Simulation summary

With r2SCAN, we obtain for orthorhombic Rh5BaAs3 (Cmcm) a bulk modulus of 148 GPa.
With PBEsol, we obtain for orthorhombic CrNb36Si23 (Pmm2) a bulk modulus of 206 GPa.
Calculations on rhombohedral Zr3Li4S8 (R-3m) with r2SCAN yield a bulk modulus of 48 GPa.
With r2SCAN+U+rVV10, we obtain for W3O8 (Pbam) a bulk modulus of 197 GPa.
With r2SCAN, we obtain for triclinic MnTa8Tm7C16 (P-1) a bulk modulus of 220 GPa.
With r2SCAN, we obtain for Mn3Fe (Pmmm) a bulk modulus of 85 GPa.
With r2SCAN+rVV10, we obtain for tetragonal Bi4Au2Ba (P42/mnm) a bulk modulus of 59 GPa.
Calculations on Zr2Zn (I4/mmm) with r2SCAN+rVV10 yield a bulk modulus of 105 GPa.
Calculations on tetragonal Sr3GeO5 (P4/ncc) with r2SCAN yield a bulk modulus of 54 GPa.
With r2SCAN, we obtain for orthorhombic Zn2RhSc3 (Cmmm) a bulk modulus of 99 GPa.
With r2SCAN+rVV10, we obtain for monoclinic W2NCl9 (P21/c) a bulk modulus of 12 GPa.
Calculations on CaLaFeMoO6 (P21) with r2SCAN+U yield a bulk modulus of 177 GPa.
Calculations on monoclinic In2ZnGeN4 (Pc) with r2SCAN yield a bulk modulus of 160 GPa.
Calculations on orthorhombic IrNiEr (Imma) with r2SCAN yield a bulk modulus of 180 GPa.
With r2SCAN, we obtain for monoclinic SnHf3O8 (P2) a bulk modulus of 191 GPa.
With r2SCAN+rVV10, we obtain for rhombohedral BiSb3Te6 (R3m) a bulk modulus of 31 GPa. Experiment gives Bi0.5Sb1.5Te3 (alloy, R-3m) a bulk modulus of 43.7 GPa (initial sample before powdering, 4 mass% excess Te, ultrasonic).
With r2SCAN, we obtain for monoclinic CuNi2Ca4C5 (C2/m) a bulk modulus of 82 GPa.
With r2SCAN, we obtain for hexagonal Tc2Zr (P63/mmc) a bulk modulus of 228 GPa.
Calculations on Ca4Al6O12Se (I-43m) with r2SCAN yield a bulk modulus of 94 GPa.
With r2SCAN, we obtain for monoclinic Th5FeSe4 (C2/m) a bulk modulus of 85 GPa.
Calculations on monoclinic BiNiO5As (P21/c) with r2SCAN+U yield a bulk modulus of 87 GPa.
Calculations on trigonal K2PtC6N6 (P-31m) with r2SCAN+rVV10 yield a bulk modulus of 16 GPa.
With r2SCAN+rVV10, we obtain for trigonal In2Te (P-3m1) a bulk modulus of 25 GPa.
Calculations on monoclinic SnCdBr4 (C2/m) with r2SCAN+rVV10 yield a bulk modulus of 18 GPa.
Calculations on trigonal MnMg2F6 (P-31m) with r2SCAN+rVV10 yield a bulk modulus of 99 GPa.
Calculations on Ba2ZnO3 (Pnma) with r2SCAN yield a bulk modulus of 84 GPa.
With r2SCAN, we obtain for orthorhombic NiCoAs (Amm2) a bulk modulus of 156 GPa.
Calculations on monoclinic Ba2SiTe2S2 (P21/m) with r2SCAN+rVV10 yield a bulk modulus of 32 GPa.
With r2SCAN, we obtain for orthorhombic ordered W0.5Mo0.5C (Pmm2) a bulk modulus of 383 GPa. Experiment gives W0.5Mo0.5C (alloy, P-6m2) a bulk modulus of 399.9 GPa (in situ high-pressure XRD).
With r2SCAN+U, we obtain for tetragonal Ta2NiO6 (P42/mnm) a bulk modulus of 210 GPa.
With r2SCAN+rVV10, we obtain for orthorhombic Er2BaTe4 (Pnma) a bulk modulus of 46 GPa.
Calculations on monoclinic Ga4HgAs4S (Cm) with r2SCAN+rVV10 yield a bulk modulus of 71 GPa.